trigonal ZrNbMo4 in P-3m1, no. 164 by hybrid DFT (HSE06) -> lowest optical phonon frequency at Γ (imaginary shown as negative) 157.8 cm⁻¹
rhombohedral ordered Ga0.5Al0.5O in R-3m, no. 166 by PET-MAD-S 1.6 (machine-learned potential) -> lowest optical phonon frequency at Γ (imaginary shown as negative) 146.3 cm⁻¹
trigonal TiMo3Si2C6 in P3m1, no. 156, +1.5% [0001] uniaxial strain by hybrid DFT (HSE06) -> DOS within ~0.4 eV of E_F 0.306 states/eV per atom, strain energy E_s 2.806 meV per atom, uniaxial tensile stress (negative in compression) 4.941 GPa
tetragonal Mo2RuNi in P4/mmm, no. 123 by DFT (r2SCAN) -> DOS within ~0.2 eV of E_F 0.609 states/eV per atom, average electron speed at the Fermi level 5.215 10⁵ m/s, arithmetic mean of the Voigt and Reuss shear moduli 124.8 GPa, VRH Young's modulus 325.8 GPa, elastic stiffness coefficient c11 367.7 GPa, elastic stiffness coefficient c12 261.0 GPa
monoclinic CuNb3O8 in C2/c, no. 15 by HISS -> computed minimum direct band gap 2.595 eV, hole effective mass (harmonic mean over directions) 4.055 m_e [lab value: CuNb3O8 (P21/c): smallest direct gap 1.45 eV (powder, optical absorption edge)]
trigonal Pt3CuAl2 in P3m1, no. 156, ε_biax = +3.6% in the (0001) plane, all other strains zero by DFT-PBEsol (remark: without LO-TO splitting) -> highest-frequency Γ mode without LO–TO splitting 350 cm⁻¹
BaSrSi in F-43m by MS-PBEl -> enthalpy of formation -0.32 eV atom⁻¹
Pt3S4Se2 in P3m1 by rev-vdW-DF2 (remark: without LO-TO splitting) -> highest-frequency Γ mode without LO–TO splitting 333 cm⁻¹